Simulation summary

compound & symmetry & system & measured & theory & remark & cell volume per atom [Å³ per atom] \\
\hline
hcp yttrium & - & - & volume = 33.79 Å³/atom (diffraction) & AM05 & - & 31.5 \\
ZrSnTe$_4$ & Cmmm & - & - & DFT-r2SCAN & - & 34.6 \\
B$_2$CS & R3m & external pressure of 3 GPa & - & DFT-PBEsol & - & 8.7 \\
Ca$_2$BiTaO$_6$ & I4/m & - & - & SevenNet-0 (machine-learned potential) & - & 14.4 \\
MgMnFe$_4$O$_8$ & F-43m & - & - & PBE+U & - & 11.3 \\
PbSn4SeTe4 & I4/mmm & - & - & DFT (LDA) & - & 29.8 \\
boron nitride (BN) & P-6m2 & - & BN (F-43m): volume = 5.91 Å³/atom (diffraction) & rev-vdW-DF2 & - & 8.8 \\
SiO2 & P1 & +1% biaxial strain in the (001) plane & unstrained SiO2 (P1): volume = 14.74 Å³/atom (diffraction) & PET-MAD-S 1.6 (machine-learned potential) & - & 17.2 \\
sodium yttrium sulfide (NaYS$_2$) & R-3m & - & volume = 22.49 Å³/atom (302 K, diffraction) & MACE-MPA-0+D3(BJ) (machine-learned potential) & - & 22.0 \\
Ir$_5$CoAl$_6$ & Cmmm & uniaxial [100] strain of -1% & - & PET-OMat-S (machine-learned potential) & - & 13.3 \\
cadmium dichloride (CdCl$_2$) & R-3m & - & volume = 24.94 Å³/atom (diffraction) & DFT (LDA) & - & 23.4 \\
aluminum orthotantalate (AlTaO$_4$) & I4$_1$/amd & - & AlTaO4 (C2/m): volume = 11.73 Å³/atom (diffraction) & DFT-PBEsol & - & 10.6 \\
CsRbI$_2$ & P-3m1 & - & - & DFT-PBEsol & - & 52.1 \\
TaNb$_3$Se$_8$ & P2/m & uniaxial [100] strain of +0.75% & - & DFT-r2SCAN & - & 22.6 \\
Li$_2$TaNbO$_6$ & C2 & - & - & SevenNet-l3i5 (machine-learned potential) & - & 12.7 \\
Ti$_3$NbN$_4$ & Pm-3m & - & - & vdW-DF-C09 & - & 9.7 \\
SnZnPF & P4/mmm & - & - & CHGNet 0.3.0 (machine-learned potential) & - & 19.1 \\
Ge2SiN4 & P21/m & - & - & SevenNet-l3i5+D3(BJ) (machine-learned potential) & - & 11.8 \\
Sb$_4$Al$_2$P$_3$As$_3$ & P3m1 & external pressure of 4 GPa & - & PBE+D3(BJ) & - & 24.7 \\
Mg$_2$Zn$_2$SeTe$_3$ & Fmm2 & uniaxial [100] strain of -0.5% & - & DFT-PBEsol & - & 28.7 \\
FeCoO$_2$ & P4/mmm & - & - & PET-OMat-S (machine-learned potential) & not the ground state & 10.3 \\
Co$_2$NiGe$_6$ & P-3m1 & external pressure of 12 GPa & - & MACE-MPA-0 (machine-learned potential) & - & 14.2 \\
15R-SiC & R3m & - & SiC (P3m1): volume = 10.34 Å³/atom (diffraction) & GFN1-xTB (tight binding) & - & 11.3 \\
technetium(IV) oxide (TcO$_2$) & Fm-3m & - & - & optB86b-vdW & - & 9.4 \\